SevenNet-0 (machine-learned potential) run on Ge2SiN4 [P21/m], point defect C_N (site 3 of 4), substitution level 1/16 finished: substitution energy = 2.70 eV
SevenNet-l3i5 (machine-learned potential) run on TiNbC2 [P4/mmm], (1 1 0) surface, t_film = 8.8 Å finished: surface energy = 1.74 J/m²
DFT-r2SCAN run on HfSiO4 [Cmmm], (0 1 0) surface, t_film = 13.1 Å finished: surface energy = 1.43 J/m²
AM05 run on Li2RhPtGa4 [R-3m], (10-10) surface, t_film = 5.0 Å finished: work function = 3.67 eV
DFT (LDA) run on MgIn [P4/mmm], (110) surface, 6.9 Å film finished: surface energy = 0.70 J/m²
DFT-PBEsol run on Cu, (111) film, about 10 Å thick finished: density of states within about 0.2 eV of the Fermi level = 0.316 states/eV per atom
SevenNet-0 (machine-learned potential) run on B4N2PAs [P3m1] (remark: doubtful: it relaxed to a cell whose proportions differ from the given one's by over 8%) finished: lowest optical phonon at the zone centre (negative if imaginary) = 113.5 cm⁻¹
LAK run on ordered PbTe0.5S0.5 [P4/mmm] finished: volume = 33.3 Å³ per atom
MACE-MPA-0+D3(BJ) (machine-learned potential) run on MnZnPCl [R3m] (remark: not the ground state) finished: lowest optical phonon at the zone centre (negative if imaginary) = 68.67 cm⁻¹
DFT-PBE run on GeO2 [C2221], (1 1 0) surface, t_film = 4.4 Å finished: electron affinity = 4.64 eV
PET-OMat-S (machine-learned potential) run on MnP-type NiSi [Pnma] (remark: doubtful: it relaxed to a cell whose proportions differ from the given one's by over 8%) finished: volume = 12.1 Å³ per atom [experiment: volume 12.09 Å³/atom (diffraction)]
DFT-PBEsol run on HfTiZr2O8 [C222] finished: density = 5.546 g/cm³, mean distance to the nearest neighbour = 2.004 Å, lattice constant a = 5.558 Å, lattice constant b = 10.39 Å, lattice constant c = 5.565 Å, mean distance from Hf to its 6 nearest neighbours = 2.075 Å
r²SCAN+SOC run on ordered Si2.5Ge0.5C2 [Cm], neutral point defect H_i, cell size N_atoms = 30 finished: density of states within about 0.4 eV of the Fermi level = 0.048 states/eV per atom
DFT-PBEsol run on MoP [P-6m2], (11-20) surface, t_film = 8.0 Å finished: density of states within about 0.2 eV of the Fermi level = 0.884 states/eV per atom
DFT-PBEsol run on MgZnSe2 [P3m1], (11-20) surface, 4.1 Å film finished: mean distance to the nearest neighbour = 2.405 Å, distance between the film's outermost nuclei = 2.573 Å, shortest distance between two atoms = 2.373 Å
PW91 run on CaNi2As2 [I4/mmm] (remark: doubtful: it includes the strain energy of another functional's geometry) finished: formation energy = -0.69 eV per atom
r²SCANh run on TiSiN2O [Cc] finished: theoretical widest gap near the Fermi level = 3.626 eV, theoretical gap between filled and empty levels = 3.626 eV
DFT-r2SCAN run on TaNb2C3 [I4/mmm], (0 0 1) surface, t_film = 13.4 Å finished: density of states within about 0.2 eV of the Fermi level = 0.291 states/eV per atom
DFT-r2SCAN run on Na2Zn [I4/mcm], (1 0 1) surface, t_film = 9.0 Å finished: theoretical band gap = 0.00 eV
DFT-PBE run on MgSiO3 [C2/m], (100) surface, 20.7 Å film (remark: doubtful: it includes the strain energy of another functional's geometry) finished: surface energy = 0.86 J/m²
PET-MAD-S 1.6 (machine-learned potential) run on YSc4N5 [Immm] finished: volume = 12.0 Å³ per atom
DFT-PBEsol run on CdZnSeTe [R3m], point defect Ag_Zn, substitution level 1/7 finished: substitution energy = 1.47 eV
DFT-PBEsol run on TaWN2 [Pmm2], O substituting for N (next to 4 Ta and 2 W), 12.5% O finished: density of states within about 0.4 eV of the Fermi level = 0.396 states/eV per atom
DFT-PBEsol run on Na6ZnSe4 [P63mc], point defect Cl_Se (7-fold site), substitution level 1/16 finished: theoretical widest gap near the Fermi level = 1.556 eV, theoretical gap between filled and empty levels = 0.000 eV [experiment: undoped Na6ZnSe4 (P63mc): band gap 3.0 eV (powder, diffuse reflectance)]
r²SCAN+D4 run on InGaO3 [R3c] (remark: doubtful: it includes the strain energy of another functional's geometry) finished: energy of mixing from Ga2O3 and In2O3 in the R-3c structure = 24.07 meV/atom
DFT-PBEsol run on ordered Zr0.5Ti0.5O2 [C2/m], (1 0 0) surface, t_film = 5.1 Å finished: theoretical smallest direct gap = 2.339 eV [experiment: bulk Zr0.5Ti0.5O2 (alloy, Pbcn): band gap 3.65 eV (diffuse reflectance at room temperature)]
PET-MAD-S 1.6+D3(BJ) (machine-learned potential) run on Zn4SSe2Te [P3m1], neutral point defect Se_i, 32-atom host supercell, chemical potentials taken from the elemental phases finished: formation energy = 2.16 eV
DFT-PBE run on B6As [R-3m], neutral point defect V_As, cell size N_atoms = 28 finished: net spin moment of the cell = 0.967 μB, largest spin moment on one atom = 0.074 μB
SevenNet-0 (machine-learned potential) run on HfTe2 [P-3m1], neutral point defect Hf_i, +1.2% biaxial (0001) strain, 27-atom supercell, Te-rich conditions (remark: doubtful: it includes the strain energy of another functional's geometry) finished: formation energy = 2.12 eV
MACE-MPA-0 (machine-learned potential) run on HfZrAs2 [P-6m2] finished: elastic constant C44 = 111.0 GPa
DFT-PBE run on ferroelectric LiNbO3 [R3c], (11-20) surface, t_film = 7.8 Å finished: surface energy = 1.02 J/m²
rSCAN run on wurtzite BP, (10-10) surface, t_film = 11.0 Å (remark: doubtful: it includes the strain energy of another functional's geometry) finished: surface energy = 1.61 J/m²